Relaxed structures from a DFT study of Ru on Ge's site in GeO2 (P42/mnm)

They can include metastable forms and reference structures, such as a clean host or a free molecule. Learned potentials proposed many of the starting structures, and made any amorphous part.

A periodic cell (Ge31O64Ru, charge -2), relaxed in HSE06 with forces of up to 0.12 eV/Å left:
96
Lattice="0 8.8233 -5.7402 8.8233 0 -5.7402 -8.8233 0 -5.7402" pbc="T T T"
O 0.901 7.921 -15.636
O -1.372 7.455 -14.34
O 0.845 3.564 -12.921
O -0.86 5.265 -12.913
Ge -2.208 6.617 -12.92
Ge 2.208 6.616 -12.913
O -3.561 7.965 -12.912
O 0.855 7.967 -12.893
O 5.26 7.978 -12.921
O -1.355 3.059 -11.482
Ge -0.009 4.397 -11.482
O -3.062 5.762 -11.482
O 1.353 5.755 -11.482
O -5.767 7.47 -11.482
O -1.359 7.466 -11.482
O 3.068 7.471 -11.482
Ge -4.428 8.816 -11.482
Ge 2.213 2.215 -10.055
O -0.86 5.265 -10.051
Ge 2.208 6.616 -10.051
Ge 6.609 6.611 -10.056
O -3.56 7.965 -10.051
O 0.856 7.968 -10.07
Ge -2.179 2.18 -10.031
O -3.555 3.555 -10.049
O 0.845 3.563 -10.042
O 5.265 3.559 -10.044
O -5.269 5.27 -10.049
O 3.558 5.266 -10.044
Ge -6.645 6.646 -10.031
Ge -2.208 6.617 -10.043
O 5.259 7.978 -10.043
O -0.901 0.906 -9.895
Ge -0.001 0.001 -8.615
O -3.099 1.375 -8.587
O 1.37 1.37 -8.6
O 5.724 1.376 -8.637
O -5.757 3.069 -8.612
O -1.376 3.101 -8.586
O 3.067 3.069 -8.612
O 7.448 3.1 -8.637
Ge -4.412 4.413 -8.614
Ge -0.001 4.413 -8.612
Ge 4.411 4.413 -8.609
O -7.449 5.725 -8.586
O 1.375 5.725 -8.637
O -3.068 5.756 -8.611
O 5.755 5.756 -8.612
O 3.099 7.449 -8.637
O -5.725 7.45 -8.587
O -1.371 7.454 -8.623
O 0.902 7.921 -7.328
O -5.261 0.847 -7.181
O -0.857 0.858 -7.153
O 3.559 0.861 -7.172
Ge -6.61 2.214 -7.168
Ge -2.209 2.209 -7.172
Ge 2.207 2.208 -7.18
Ge 6.644 2.18 -7.192
O -3.559 3.558 -7.18
O 0.859 3.56 -7.173
O 5.268 3.555 -7.174
O -5.266 5.267 -7.18
O -0.846 5.262 -7.181
O 3.554 5.27 -7.174
Ge -2.214 6.611 -7.168
Ge 2.178 6.646 -7.192
Ge -0.001 0.001 -5.741
Ge 4.427 0.01 -5.742
O -7.388 1.436 -5.742
O -3.07 1.354 -5.742
O 1.358 1.359 -5.742
O 5.765 1.355 -5.741
O -5.727 3.099 -5.741
O -1.354 3.071 -5.742
O 3.061 3.063 -5.742
Ge -4.412 4.412 -5.742
Ge 0.008 4.428 -5.742
Ge 4.411 4.413 -5.742
O -3.098 5.726 -5.742
O 1.354 5.766 -5.742
O -1.437 7.39 -5.741
O -5.261 0.848 -4.303
O -0.857 0.858 -4.33
O 3.559 0.861 -4.311
Ge -2.209 2.209 -4.311
Ge 2.207 2.208 -4.303
O 0.859 3.56 -4.311
O -0.846 5.262 -4.303
Ge -4.412 0.001 -2.872
Ge 0 0.001 -2.868
Ge 4.411 0.001 -2.872
O 1.369 1.371 -2.883
Ge 0 4.413 -2.872
O -0.904 0.903 -1.588
Ru 0 0.001 -0.002

A periodic cell (Ge31O64Ru, charge +1, net moment 1 μB), relaxed in HSE06 with forces of up to 0.13 eV/Å left:
96
Lattice="0 8.8233 -5.7402 8.8233 0 -5.7402 -8.8233 0 -5.7402" pbc="T T T"
O 0.863 7.966 -15.737
O -1.353 7.473 -14.349
O 0.854 3.543 -12.916
O -0.85 5.265 -12.919
Ge -2.204 6.622 -12.91
Ge 2.212 6.617 -12.914
O -3.561 7.975 -12.918
O 0.859 7.969 -12.903
O 5.285 7.974 -12.916
O -1.344 3.051 -11.484
Ge 0.002 4.416 -11.484
O -3.06 5.766 -11.484
O 1.359 5.758 -11.484
O -5.776 7.483 -11.484
O -1.351 7.475 -11.484
O 3.07 7.471 -11.484
O 0.854 3.543 -10.052
O -3.56 3.565 -10.05
O 5.263 3.566 -10.053
O -5.26 5.266 -10.051
O 3.563 5.266 -10.052
Ge -2.204 6.622 -10.058
Ge 2.212 6.617 -10.054
O 0.859 7.97 -10.064
O 5.285 7.974 -10.052
O -0.858 0.865 -9.997
Ge -2.227 2.232 -10.045
Ge 2.229 2.231 -10.02
O -0.85 5.265 -10.05
Ge -6.594 6.599 -10.044
Ge 6.597 6.599 -10.02
O -3.561 7.975 -10.05
Ge 0.002 0.003 -8.564
O -3.064 1.362 -8.609
O 1.356 1.358 -8.609
O 5.758 1.362 -8.619
O -5.755 3.071 -8.627
O -1.356 3.07 -8.609
O 3.068 3.071 -8.601
O 7.466 3.071 -8.619
Ge -4.41 4.416 -8.612
Ge 0.002 4.415 -8.614
Ge 4.413 4.415 -8.616
O -7.464 5.761 -8.609
O -3.064 5.761 -8.627
O 1.36 5.761 -8.618
O 5.759 5.761 -8.6
O -5.755 7.469 -8.609
O -1.353 7.472 -8.619
O 3.068 7.47 -8.619
O -5.282 0.857 -7.175
O -0.856 0.862 -7.164
O 3.564 0.856 -7.178
Ge -6.595 2.232 -7.208
Ge -2.209 2.214 -7.174
Ge 2.207 2.209 -7.171
Ge 6.597 2.231 -7.183
O -3.56 3.565 -7.176
O 0.853 3.567 -7.178
O 5.264 3.565 -7.177
O -5.26 5.266 -7.175
O -0.851 5.288 -7.176
O 3.563 5.266 -7.177
Ge -2.227 6.6 -7.208
Ge 2.231 6.599 -7.183
O 0.862 7.966 -7.229
Ge -4.41 0.005 -5.744
Ge 0.002 0.004 -5.744
Ge 4.413 0.003 -5.744
O -7.487 1.337 -5.744
O 5.779 1.349 -5.744
O -3.067 1.361 -5.744
O 1.354 1.356 -5.744
O -5.775 3.051 -5.744
O -1.355 3.073 -5.744
O 3.062 3.065 -5.744
Ge -4.41 4.415 -5.744
Ge 0.001 4.416 -5.744
Ge 4.413 4.415 -5.744
O -3.045 5.78 -5.744
O 1.347 5.781 -5.744
O -1.332 7.495 -5.744
O -5.282 0.857 -4.312
O -0.856 0.862 -4.325
O 3.565 0.856 -4.31
Ge -2.209 2.215 -4.314
Ge 2.207 2.209 -4.317
O 0.853 3.566 -4.31
O -0.851 5.288 -4.312
Ge -4.41 0.004 -2.873
Ge 0.001 0.005 -2.924
Ge 4.413 0.004 -2.874
O 1.356 1.358 -2.879
Ge 0.002 4.415 -2.874
O -0.86 0.866 -1.493
Ru -0.001 0.006 -0.004

A periodic cell (Ge31O64Ru, charge +2, net moment 2 μB), relaxed in DD-RSH-CAM with forces of up to 0.37 eV/Å left:
96
Lattice="0 8.8233 -5.7402 8.8233 0 -5.7402 -8.8233 0 -5.7402" pbc="T T T"
O 0.842 7.959 -15.761
O -1.355 7.469 -14.349
Ge 4.405 8.822 -14.346
O 0.863 3.522 -12.902
O -0.839 5.253 -12.919
Ge -2.198 6.627 -12.905
Ge 2.208 6.614 -12.916
O -3.572 7.986 -12.919
O 0.855 7.973 -12.908
O 5.268 7.966 -12.918
O -1.343 3.039 -11.482
Ge -4.407 4.418 -11.482
Ge 0.004 4.423 -11.482
O -3.05 5.775 -11.482
O 1.36 5.757 -11.482
O -5.786 7.482 -11.482
O -1.351 7.474 -11.482
O 3.058 7.461 -11.482
Ge 4.406 8.814 -11.482
O 0.862 3.522 -10.061
O -3.558 3.58 -10.052
O -5.245 5.267 -10.052
Ge -2.198 6.627 -10.058
O 0.855 7.973 -10.056
O -0.866 0.843 -10.021
Ge -2.255 2.247 -10.045
Ge 2.29 2.292 -9.961
O 5.257 3.566 -10.046
O -0.839 5.253 -10.044
O 3.564 5.258 -10.046
Ge -6.578 6.57 -10.045
Ge 2.208 6.614 -10.047
Ge 6.586 6.588 -10.019
O -3.572 7.986 -10.044
O 5.268 7.966 -10.046
O -5.738 3.087 -8.66
Ge 0 0.002 -8.558
O -3.071 1.364 -8.61
O 1.365 1.367 -8.614
O 5.753 1.364 -8.613
O -1.359 3.054 -8.617
O 3.085 3.087 -8.563
O 7.465 3.053 -8.606
Ge -4.392 4.433 -8.612
Ge -0.003 4.406 -8.606
Ge 4.431 4.432 -8.612
O -7.461 5.754 -8.61
O -3.057 5.768 -8.629
O 1.362 5.754 -8.613
O 5.766 5.768 -8.595
O -5.772 7.466 -8.617
O -1.356 7.47 -8.614
O 3.052 7.467 -8.606
Ge 4.405 8.822 -8.617
Ge -6.533 2.292 -7.263
O 3.558 0.847 -7.175
O -5.303 0.864 -7.163
O -0.852 0.856 -7.168
Ge -2.211 2.21 -7.176
Ge 2.201 2.203 -7.154
Ge 6.569 2.247 -7.179
O -3.567 3.566 -7.177
O 0.845 3.559 -7.175
O 5.266 3.58 -7.171
O -5.259 5.258 -7.177
O -0.859 5.269 -7.178
O 3.578 5.267 -7.171
Ge -2.237 6.588 -7.205
Ge 2.246 6.57 -7.179
O 0.841 7.959 -7.203
Ge -4.402 0.005 -5.742
Ge 0 0.001 -5.742
O -7.486 1.339 -5.742
O -3.068 1.362 -5.742
O 1.351 1.352 -5.742
O 5.77 1.356 -5.742
O -5.778 3.047 -5.742
O -1.364 3.059 -5.742
O 3.059 3.06 -5.742
Ge -4.399 4.426 -5.742
Ge -0.011 4.408 -5.742
O -3.057 5.768 -5.742
O 1.355 5.771 -5.742
O -1.384 7.442 -5.742
Ru -0.072 8.754 -5.741
O 3.558 0.847 -4.309
O -5.303 0.864 -4.321
O -0.852 0.856 -4.316
Ge -2.211 2.21 -4.307
Ge 2.201 2.203 -4.329
O 0.845 3.559 -4.308
O -0.86 5.269 -4.306
Ge 0 0.002 -2.926
O 1.366 1.367 -2.869
Ge -0.003 4.406 -2.877
O -0.866 0.843 -1.463

A periodic cell (Ge31O64Ru, charge +1, net moment 3 μB), relaxed in DD-RSH-CAM:
96
Lattice="0 8.8233 -5.7402 8.8233 0 -5.7402 -8.8233 0 -5.7402" pbc="T T T"
O 0.855 7.968 -15.754
O -1.352 7.473 -14.352
O 0.852 3.556 -12.917
O -0.85 5.262 -12.917
Ge -2.205 6.62 -12.911
Ge 2.211 6.613 -12.914
O -3.563 7.975 -12.916
O 0.854 7.97 -12.905
O 5.268 7.972 -12.917
O -1.355 3.05 -11.482
Ge 0.004 4.416 -11.482
O -3.058 5.766 -11.482
O 1.359 5.764 -11.482
O -5.775 7.47 -11.482
O -1.355 7.47 -11.482
O 3.06 7.465 -11.482
Ge 4.408 8.82 -11.482
Ge -2.205 6.62 -10.052
O 0.854 7.97 -10.059
O -0.856 0.857 -10.014
Ge -2.241 2.242 -10.044
Ge 2.224 2.226 -10.028
O -3.568 3.568 -10.047
O 0.852 3.556 -10.047
O 5.26 3.564 -10.047
O -5.256 5.257 -10.047
O -0.849 5.262 -10.047
O 3.563 5.261 -10.047
Ge -6.583 6.583 -10.044
Ge 2.211 6.613 -10.05
Ge 6.598 6.599 -10.028
O -3.563 7.975 -10.047
O 5.268 7.972 -10.047
Ge -0.001 0.001 -8.558
O -3.058 1.361 -8.613
O 1.351 1.352 -8.611
O 5.765 1.361 -8.61
O -5.764 3.061 -8.621
O -1.36 3.059 -8.613
O 3.059 3.061 -8.602
O 7.463 3.059 -8.61
Ge -4.412 4.413 -8.605
Ge 0 4.413 -8.612
Ge 4.411 4.413 -8.618
O -7.464 5.767 -8.613
O -3.06 5.764 -8.621
O 1.36 5.766 -8.61
O 5.763 5.764 -8.602
O -5.766 7.465 -8.613
O -1.352 7.473 -8.612
O 3.057 7.464 -8.61
O -5.269 0.854 -7.177
O -0.855 0.855 -7.165
O 3.562 0.85 -7.176
Ge -6.599 2.226 -7.195
Ge -2.212 2.213 -7.174
Ge 2.204 2.205 -7.171
Ge 6.582 2.242 -7.179
O -3.564 3.564 -7.176
O 0.848 3.563 -7.176
O 5.255 3.569 -7.176
O -5.261 5.261 -7.176
O -0.853 5.269 -7.177
O 3.567 5.257 -7.177
Ge -2.225 6.6 -7.195
Ge 2.24 6.583 -7.179
O 0.856 7.968 -7.21
Ge -4.409 0.005 -5.742
Ge -0.001 0.001 -5.742
O -7.456 1.369 -5.741
O -3.061 1.361 -5.742
O 1.354 1.355 -5.742
O 5.774 1.355 -5.741
O -5.768 3.057 -5.742
O -1.36 3.062 -5.742
O 3.057 3.059 -5.742
Ge -4.412 4.413 -5.742
Ge -0.005 4.41 -5.742
Ge 4.411 4.413 -5.742
O -3.056 5.769 -5.742
O 1.354 5.775 -5.742
O -1.369 7.457 -5.741
O 3.561 0.85 -4.307
O -5.269 0.854 -4.307
O -0.855 0.855 -4.319
Ge -2.212 2.213 -4.309
Ge 2.204 2.205 -4.312
O 0.848 3.563 -4.307
O -0.853 5.269 -4.307
Ge -4.412 0.001 -2.871
Ge -0.001 0.001 -2.924
Ge 4.411 0.001 -2.872
O 1.351 1.353 -2.872
Ge -0.001 4.413 -2.871
O -0.857 0.858 -1.47
Ru -0.001 0.001 -0.003

A periodic cell (Ge31O64Ru, net moment 2 μB), relaxed in DD-RSH-CAM:
96
Lattice="0 8.8233 -5.7402 8.8233 0 -5.7402 -8.8233 0 -5.7402" pbc="T T T"
O 0.865 7.958 -15.705
O -1.364 7.461 -14.342
O 0.85 3.556 -12.918
O -0.852 5.258 -12.914
Ge -2.208 6.617 -12.913
Ge 2.21 6.614 -12.913
O -3.567 7.972 -12.914
O 0.852 7.971 -12.9
O 5.267 7.973 -12.918
O -1.348 3.044 -11.482
Ge -0.001 4.408 -11.482
O -3.059 5.766 -11.482
O 1.358 5.761 -11.482
O -5.782 7.478 -11.482
O -1.359 7.466 -11.482
O 3.063 7.466 -11.482
Ge -2.208 6.617 -10.051
Ge 2.21 6.614 -10.051
O 0.853 7.971 -10.064
O -0.867 0.867 -9.965
Ge -2.208 2.208 -10.038
Ge 2.219 2.22 -10.034
O -3.561 3.561 -10.049
O 0.85 3.556 -10.046
O 5.259 3.564 -10.048
O -5.264 5.264 -10.049
O -0.852 5.258 -10.049
O 3.563 5.261 -10.048
Ge -6.617 6.617 -10.038
Ge 6.603 6.605 -10.034
O -3.567 7.973 -10.049
O 5.267 7.973 -10.046
Ge -0.001 0.001 -8.575
O -3.069 1.364 -8.602
O 1.363 1.365 -8.602
O 5.755 1.364 -8.621
O -5.761 3.064 -8.618
O -1.364 3.07 -8.602
O 3.063 3.064 -8.606
O 7.46 3.069 -8.621
Ge -4.412 4.413 -8.613
Ge 0 4.413 -8.612
Ge 4.411 4.413 -8.611
O -7.461 5.756 -8.602
O -3.064 5.761 -8.618
O 1.363 5.756 -8.621
O 5.76 5.761 -8.605
O -5.756 7.462 -8.602
O -1.365 7.461 -8.621
O 3.068 7.462 -8.621
O 0.865 7.959 -7.258
O -5.269 0.852 -7.178
O -0.854 0.854 -7.16
O 3.566 0.853 -7.174
Ge -6.605 2.22 -7.19
Ge -2.211 2.211 -7.173
Ge 2.207 2.208 -7.173
Ge 6.615 2.208 -7.185
O -3.564 3.564 -7.176
O 0.851 3.567 -7.174
O 5.263 3.561 -7.174
O -5.261 5.261 -7.176
O -0.851 5.269 -7.178
O 3.56 5.264 -7.175
Ge -2.22 6.605 -7.19
Ge 2.207 6.617 -7.185
Ge -4.417 0.001 -5.742
Ge -0.001 0.001 -5.742
Ge 4.416 0.001 -5.742
O 5.78 1.348 -5.742
O -7.448 1.377 -5.742
O -3.064 1.36 -5.742
O 1.358 1.359 -5.742
O -5.763 3.062 -5.742
O -1.359 3.064 -5.742
O 3.058 3.06 -5.742
Ge -4.412 4.413 -5.742
Ge 0 4.418 -5.742
Ge 4.411 4.413 -5.742
O -3.061 5.763 -5.742
O 1.346 5.782 -5.742
O -1.377 7.449 -5.742
O -5.269 0.852 -4.306
O -0.854 0.854 -4.324
O 3.566 0.853 -4.309
Ge -2.211 2.211 -4.311
Ge 2.207 2.208 -4.311
O 0.851 3.567 -4.309
O -0.852 5.269 -4.306
Ge -4.412 0.001 -2.872
Ge 0 0.001 -2.909
Ge 4.411 0.001 -2.872
O 1.363 1.365 -2.881
Ge -0.001 4.413 -2.872
O -0.866 0.867 -1.518
Ru -0.001 0.001 -0.001

A periodic cell (Ge31O64Ru, charge -1, net moment 1 μB), relaxed in DD-RSH-CAM:
96
Lattice="0 8.8233 -5.7402 8.8233 0 -5.7402 -8.8233 0 -5.7402" pbc="T T T"
O 0.885 7.939 -15.663
O -1.37 7.455 -14.34
O 0.847 3.562 -12.919
O -0.855 5.259 -12.913
Ge -2.208 6.617 -12.917
Ge 2.209 6.615 -12.913
O -3.566 7.97 -12.913
O 0.852 7.972 -12.896
O 5.262 7.977 -12.919
O -1.35 3.046 -11.482
Ge -0.005 4.403 -11.482
O -3.059 5.765 -11.482
O 1.357 5.76 -11.482
O -5.779 7.476 -11.482
O -1.361 7.464 -11.482
O 3.063 7.467 -11.482
Ge -4.422 8.82 -11.482
O -0.855 5.259 -10.05
Ge 2.209 6.615 -10.051
O -3.566 7.97 -10.05
O 0.852 7.972 -10.067
Ge -2.19 2.19 -10.032
Ge 2.214 2.215 -10.046
O -3.559 3.559 -10.049
O 0.846 3.562 -10.045
O 5.26 3.563 -10.046
O -5.266 5.267 -10.049
O 3.562 5.262 -10.046
Ge -6.635 6.635 -10.032
Ge -2.208 6.617 -10.047
Ge 6.608 6.61 -10.046
O 5.262 7.977 -10.045
O -0.886 0.887 -9.923
Ge -0.001 0.001 -8.595
O -3.082 1.37 -8.594
O 1.369 1.37 -8.6
O 5.741 1.37 -8.63
O -5.76 3.065 -8.613
O -1.37 3.083 -8.593
O 3.063 3.065 -8.61
O 7.453 3.083 -8.63
Ge -4.412 4.413 -8.614
Ge 0 4.413 -8.612
Ge 4.411 4.413 -8.61
O -7.454 5.742 -8.593
O 1.369 5.742 -8.63
O -3.064 5.76 -8.613
O 5.759 5.76 -8.61
O -5.742 7.455 -8.593
O -1.37 7.455 -8.624
O 3.081 7.455 -8.63
O 0.884 7.939 -7.3
O -5.263 0.848 -7.179
O -0.853 0.854 -7.156
O 3.565 0.856 -7.173
Ge -6.609 2.216 -7.177
Ge -2.21 2.21 -7.172
Ge 2.207 2.209 -7.176
Ge 6.634 2.19 -7.191
O -3.563 3.563 -7.177
O 0.854 3.566 -7.173
O 5.265 3.559 -7.174
O -5.261 5.262 -7.177
O -0.847 5.264 -7.179
O 3.557 5.267 -7.175
Ge -2.215 6.61 -7.177
Ge 2.188 6.635 -7.191
Ge -0.001 0.001 -5.742
Ge 4.421 0.006 -5.742
O 5.778 1.35 -5.742
O -7.419 1.406 -5.742
O -3.065 1.359 -5.742
O 1.36 1.361 -5.742
O -5.747 3.078 -5.742
O -1.358 3.065 -5.742
O 3.058 3.06 -5.742
Ge -4.412 4.413 -5.742
Ge 0.004 4.423 -5.742
Ge 4.411 4.413 -5.742
O -3.078 5.747 -5.742
O 1.349 5.779 -5.742
O -1.406 7.419 -5.742
O -5.263 0.848 -4.305
O -0.853 0.854 -4.327
O 3.565 0.856 -4.31
Ge -2.21 2.21 -4.311
Ge 2.207 2.209 -4.307
O 0.854 3.566 -4.31
O -0.848 5.264 -4.305
Ge -4.412 0.001 -2.872
Ge -0.001 0.001 -2.889
Ge 4.411 0.001 -2.872
O 1.369 1.371 -2.883
Ge -0.001 4.413 -2.872
O -0.886 0.886 -1.56
Ru -0.001 0.001 0

A periodic cell (Ge31O64Ru, charge -2), relaxed in DD-RSH-CAM with forces of up to 0.16 eV/Å left:
96
Lattice="0 8.8233 -5.7402 8.8233 0 -5.7402 -8.8233 0 -5.7402" pbc="T T T"
O 0.902 7.921 -15.623
O -1.377 7.45 -14.341
O 0.843 3.568 -12.92
O -0.857 5.261 -12.913
Ge -2.208 6.617 -12.92
Ge 2.208 6.616 -12.912
O -3.565 7.967 -12.913
O 0.852 7.971 -12.891
O 5.256 7.981 -12.921
O -1.354 3.052 -11.482
Ge -0.01 4.398 -11.482
O -3.059 5.765 -11.482
O 1.356 5.758 -11.482
O -5.774 7.471 -11.482
O -1.363 7.462 -11.482
O 3.065 7.468 -11.482
Ge -4.427 8.814 -11.482
Ge 2.217 2.219 -10.054
O -0.858 5.261 -10.051
Ge 2.208 6.615 -10.052
Ge 6.605 6.607 -10.055
O -3.564 7.967 -10.05
O 0.853 7.971 -10.072
Ge -2.177 2.178 -10.029
O -3.558 3.558 -10.049
O 0.842 3.567 -10.043
O 5.261 3.562 -10.043
O -5.266 5.267 -10.05
O 3.561 5.263 -10.043
Ge -6.648 6.648 -10.029
Ge -2.208 6.617 -10.043
O 5.255 7.981 -10.043
O -0.903 0.905 -9.882
Ge -0.001 0.001 -8.611
O -3.095 1.377 -8.586
O 1.375 1.375 -8.6
O 5.728 1.377 -8.638
O -5.758 3.067 -8.613
O -1.377 3.096 -8.585
O 3.066 3.067 -8.61
O 7.447 3.095 -8.638
Ge -4.412 4.413 -8.615
Ge -0.001 4.413 -8.612
Ge 4.411 4.413 -8.609
O -7.448 5.729 -8.586
O 1.376 5.729 -8.638
O -3.066 5.758 -8.613
O 5.757 5.758 -8.61
O -5.73 7.449 -8.586
O -1.376 7.449 -8.623
O 3.094 7.448 -8.638
O 0.902 7.921 -7.341
O -5.257 0.845 -7.18
O -0.853 0.854 -7.151
O 3.564 0.858 -7.173
Ge -6.606 2.218 -7.169
Ge -2.209 2.21 -7.172
Ge 2.207 2.208 -7.18
Ge 6.646 2.177 -7.194
O -3.562 3.562 -7.181
O 0.856 3.564 -7.173
O 5.265 3.558 -7.174
O -5.262 5.263 -7.181
O -0.844 5.258 -7.18
O 3.557 5.267 -7.174
Ge -2.218 6.607 -7.169
Ge 2.176 6.648 -7.194
Ge -0.001 0.001 -5.741
Ge 4.426 0.011 -5.742
O -7.375 1.449 -5.742
O -3.066 1.357 -5.742
O 1.362 1.363 -5.742
O 5.772 1.354 -5.741
O -5.726 3.1 -5.741
O -1.357 3.067 -5.742
O 3.058 3.06 -5.742
Ge -4.412 4.412 -5.742
Ge 0.009 4.428 -5.742
Ge 4.411 4.413 -5.741
O -3.099 5.725 -5.742
O 1.353 5.774 -5.742
O -1.449 7.377 -5.742
O -5.257 0.845 -4.303
O -0.854 0.855 -4.332
O 3.563 0.858 -4.311
Ge -2.21 2.21 -4.312
Ge 2.207 2.208 -4.303
O 0.856 3.565 -4.311
O -0.844 5.258 -4.303
Ge -4.412 0.001 -2.872
Ge 0 0.001 -2.872
Ge 4.411 0.001 -2.872
O 1.374 1.376 -2.883
Ge -0.001 4.413 -2.871
O -0.904 0.904 -1.601
Ru 0 0.001 -0.002

A periodic cell (Ge31O64Ru, charge +1, net moment 1 μB), relaxed in DD-RSH-CAM with forces of up to 0.11 eV/Å left:
96
Lattice="0 8.8233 -5.7402 8.8233 0 -5.7402 -8.8233 0 -5.7402" pbc="T T T"
O 0.859 7.972 -15.742
O -1.355 7.47 -14.348
O 0.853 3.55 -12.917
O -0.846 5.261 -12.919
Ge -2.203 6.622 -12.91
Ge 2.213 6.616 -12.914
O -3.564 7.979 -12.918
O 0.856 7.973 -12.904
O 5.279 7.975 -12.917
O -1.349 3.049 -11.484
Ge 0.004 4.416 -11.484
O -3.056 5.769 -11.484
O 1.362 5.763 -11.484
O -5.778 7.477 -11.484
O -1.354 7.472 -11.484
O 3.066 7.468 -11.484
O 0.853 3.55 -10.051
O 5.26 3.569 -10.052
O -5.257 5.262 -10.05
O 3.567 5.263 -10.052
Ge -2.204 6.622 -10.058
Ge 2.212 6.617 -10.054
O 0.856 7.973 -10.063
O 5.279 7.975 -10.051
O -0.854 0.858 -10.002
Ge -2.23 2.236 -10.046
Ge 2.227 2.229 -10.021
O -3.564 3.569 -10.05
O -0.846 5.261 -10.05
Ge -6.591 6.596 -10.045
Ge 6.599 6.601 -10.022
O -3.564 7.979 -10.05
Ge 0.002 0.003 -8.562
O -3.059 1.365 -8.611
O 1.358 1.361 -8.608
O 5.764 1.365 -8.617
O -5.759 3.067 -8.626
O -1.359 3.065 -8.611
O 3.064 3.067 -8.602
O 7.464 3.065 -8.617
Ge -4.41 4.416 -8.611
Ge 0.002 4.415 -8.614
Ge 4.413 4.415 -8.617
O -7.461 5.766 -8.61
O -3.06 5.765 -8.626
O 1.363 5.766 -8.617
O 5.763 5.765 -8.602
O -5.76 7.466 -8.611
O -1.355 7.47 -8.62
O 3.062 7.466 -8.617
O -5.276 0.856 -7.177
O -0.852 0.858 -7.165
O 3.567 0.852 -7.178
Ge -6.597 2.229 -7.207
Ge -2.209 2.215 -7.174
Ge 2.207 2.209 -7.171
Ge 6.594 2.235 -7.183
O -3.563 3.569 -7.176
O 0.849 3.57 -7.178
O 5.26 3.569 -7.178
O -5.257 5.263 -7.175
O -0.85 5.282 -7.177
O 3.567 5.262 -7.178
Ge -2.224 6.602 -7.206
Ge 2.233 6.595 -7.182
O 0.858 7.973 -7.225
Ge -4.41 0.006 -5.744
Ge 0.002 0.004 -5.744
Ge 4.414 0.001 -5.744
O -7.483 1.344 -5.744
O -3.062 1.364 -5.744
O 1.358 1.36 -5.744
O 5.78 1.354 -5.744
O -5.779 3.047 -5.744
O -1.358 3.068 -5.744
O 3.059 3.062 -5.744
Ge -4.41 4.415 -5.744
Ge -0.001 4.416 -5.743
Ge 4.413 4.415 -5.744
O -3.042 5.784 -5.744
O 1.351 5.783 -5.744
O -1.336 7.488 -5.744
O -5.276 0.856 -4.311
O -0.853 0.858 -4.324
O 3.568 0.852 -4.31
Ge -2.209 2.215 -4.314
Ge 2.207 2.209 -4.317
O 0.85 3.57 -4.31
O -0.85 5.282 -4.311
Ge -4.41 0.004 -2.874
Ge 0.001 0.005 -2.925
Ge 4.413 0.004 -2.874
O 1.358 1.36 -2.88
Ge 0.002 4.415 -2.874
O -0.856 0.859 -1.487
Ru 0 0.005 -0.004

A periodic cell (Ge31O64Ru, charge +2, net moment 2 μB), relaxed in HSE06:
96
Lattice="0 8.8233 -5.7402 8.8233 0 -5.7402 -8.8233 0 -5.7402" pbc="T T T"
O 0.857 7.966 -15.779
O -1.344 7.482 -14.359
O 0.854 3.54 -12.912
O -0.849 5.266 -12.919
Ge -2.203 6.622 -12.906
Ge 2.211 6.613 -12.914
O -3.559 7.976 -12.918
O 0.858 7.965 -12.905
O 5.283 7.971 -12.912
O -1.354 3.054 -11.482
Ge 0.005 4.42 -11.482
O -3.06 5.765 -11.482
O 1.358 5.758 -11.481
O -5.771 7.471 -11.482
O -1.349 7.476 -11.482
O 3.065 7.465 -11.482
Ge 4.403 8.819 -11.482
O 0.854 3.539 -10.051
Ge -2.203 6.622 -10.057
O 0.857 7.965 -10.058
O 5.284 7.971 -10.051
O -0.858 0.858 -10.043
Ge 2.239 2.239 -10.015
Ge -2.261 2.262 -10.046
O -3.57 3.571 -10.046
O 5.26 3.562 -10.049
O -5.254 5.256 -10.047
O -0.849 5.266 -10.045
O 3.56 5.262 -10.049
Ge -6.564 6.565 -10.045
Ge 2.21 6.613 -10.049
Ge 6.59 6.591 -10.018
O -3.559 7.976 -10.045
O 1.343 1.345 -8.62
O -3.06 1.357 -8.617
O 5.763 1.357 -8.607
O -5.761 3.064 -8.629
O -1.357 3.059 -8.616
O 3.062 3.064 -8.595
O 7.466 3.06 -8.608
Ge -4.41 4.415 -8.602
Ge -0.002 4.412 -8.612
Ge 4.413 4.414 -8.621
O -7.468 5.764 -8.616
O -3.063 5.762 -8.627
O 1.355 5.765 -8.607
O 5.761 5.762 -8.596
O -5.765 7.468 -8.616
O -1.343 7.481 -8.604
O 3.058 7.468 -8.607
Ge 0.001 0.001 -8.547
O 3.556 0.85 -7.178
O -5.286 0.856 -7.172
O -0.86 0.859 -7.166
Ge -6.586 2.24 -7.208
Ge -2.212 2.212 -7.174
Ge 2.201 2.203 -7.165
Ge 6.563 2.261 -7.178
O -3.563 3.562 -7.175
O 0.848 3.558 -7.178
O 5.254 3.571 -7.177
O -5.263 5.262 -7.174
O -0.854 5.285 -7.172
O 3.57 5.255 -7.177
Ge -2.234 6.592 -7.205
Ge 2.26 6.563 -7.177
O 0.857 7.967 -7.181
Ge -4.405 0.006 -5.742
Ge -0.001 0 -5.742
O -7.489 1.336 -5.742
O 1.347 1.349 -5.742
O -3.067 1.359 -5.742
O 5.767 1.356 -5.742
O -5.776 3.049 -5.742
O -1.36 3.067 -5.742
O 3.059 3.061 -5.742
Ge -4.408 4.417 -5.742
Ge -0.006 4.404 -5.742
Ge 4.41 4.412 -5.742
O -3.049 5.776 -5.742
O 1.354 5.769 -5.742
O -1.338 7.486 -5.742
O 3.556 0.849 -4.305
O -5.285 0.855 -4.311
O -0.86 0.859 -4.319
Ge -2.212 2.212 -4.309
Ge 2.201 2.203 -4.318
O 0.848 3.558 -4.305
O -0.854 5.285 -4.311
Ge -4.413 0 -2.872
Ge -0.001 0.003 -2.937
Ge 4.411 0 -2.872
O 1.343 1.345 -2.864
Ge -0.001 4.412 -2.872
O -0.859 0.859 -1.444
Ru 0 0.002 -0.001
